Computed values

| Compound | System | Theory | Atomic volume [A^3/atom] | experimental value |
|---|---|---|---|---|
| B1 cadmium monoxide | -1.2% (001) biaxial strain | MS-B86bl | 13.4 | unstrained CdO (Fm-3m): volume 12.94 Å³/atom (diffraction) |